crystal & space group & case & functional & cell volume per atom [Å3/atom] & observed \\
\hline
Li$_5$CrMn$_3$As$_4$ & Cm, monoclinic & - & r²SCAN & 16.9 & - \\
BiCl$_3$ & Cmcm, orthorhombic & - & r2SCAN+D4 & 25.4 & BiCl3 (Pna21): volume 27.58 Å³/atom (diffraction) \\
YRh$_2$Ga$_2$ & I4/mmm, tetragonal & - & r²SCAN & 17.6 & - \\
K$_2$AgFeF$_6$ & Fm$\bar{3}$m, cubic & - & r²SCAN & 15.7 & - \\
Zn$_2$P$_2$S$_6$ & C2/m, monoclinic & - & HSEsol & 20.2 & - \\
Ac2PtSi3 & P6/mmm & - & r²SCAN & 23.7 & - \\
RbLaSe$_2$ & R$\bar{3}$m, rhombohedral & - & GGA-PBE & 34.7 & volume 33.60 Å³/atom (153 K, diffraction) \\
NbSBr & R3m & - & optB86b-vdW & 22.2 & - \\
AlGe2 & P42/ncm & - & r²SCAN & 23.5 & - \\
TlAlTe$_2$ & Pnma, orthorhombic & nonmagnetic calculation & r²SCAN & 34.7 & - \\
Cs$_2$Cr$_2$OF$_5$ & Fmm2, orthorhombic & - & r2SCAN+U & 16.4 & - \\
YAuSi & P6$_3$/mmc, hexagonal & - & r²SCAN & 20.7 & YAuSi (P63mc): volume 20.03 Å³/atom (diffraction) \\
CrV$_2$O$_6$ & P4$_2$/mnm, tetragonal & - & r²SCAN & 9.7 & - \\
Cs$_2$Ag$_3$InSe$_4$ & P4$_2$/nnm, tetragonal & - & r2SCAN+rVV10 & 28.2 & - \\
TcClF$_3$ & P$\bar{4}$n2, tetragonal & - & r²SCAN & 19.2 & - \\
CsInBr$_4$ & I$\bar{4}$, tetragonal & - & r²SCAN & 38.8 & - \\
α-RbAlF4 & P4/mbm & - & HSE & 14.1 & volume 13.75 Å³/atom (diffraction) \\
NaBa$_2$TcH$_6$ & Fm$\bar{3}$m, cubic & - & r²SCAN & 13.6 & - \\
MoO3 & P-1 & - & r2SCAN+rVV10 & 12.8 & MoO3 (Pnma): volume 12.69 Å³/atom (diffraction) \\
MgPdBr$_6$ & Fdd2, orthorhombic & - & r2SCAN+rVV10 & 27.6 & - \\
ordered ZrCd$_{0.5}$Zn$_{0.5}$ & Fm$\bar{3}$m, cubic & - & r²SCAN & 20.0 & - \\
La$_4$Au$_3$Zn$_4$Si$_3$ & Amm2, orthorhombic & - & r²SCAN & 22.1 & - \\
Cu$_2$CoO$_4$ & P$\bar{1}$, triclinic & - & r2SCANh & 10.3 & - \\
Hg$_3$CoO$_2$F$_6$ & R$\bar{3}$m, rhombohedral & - & r2SCAN+rVV10 & 13.4 & - \\
SiS$_2$ & Fdd2, orthorhombic & - & GGA-PBE & 26.8 & SiS2 (I-42d): volume 21.34 Å³/atom (diffraction) \\
Ag3Ti2F14 & P-1 & - & r2SCAN+U & 17.0 & - \\
LaB$_2$O$_4$Cl & P$\bar{1}$, triclinic & - & r²SCAN & 13.6 & volume 13.53 Å³/atom (diffraction) \\
ThAsN & P4/nmm & - & r²SCAN & 21.2 & - \\
(ICl$_3$O)(Cl$_2$) & Cm, monoclinic & - & HSE06+D3 & 28.9 & - \\
Li$_5$Fe$_3$Si$_2$O$_{10}$ & P$\bar{1}$, triclinic & - & r2SCAN+U & 8.4 & - \\
CsLuS$_2$ & P6$_3$/mmc, hexagonal & - & r2SCAN+rVV10 & 27.4 & - \\
CrSbO$_4$ & P2$_1$/c, monoclinic & - & r2SCAN+U & 10.9 & - \\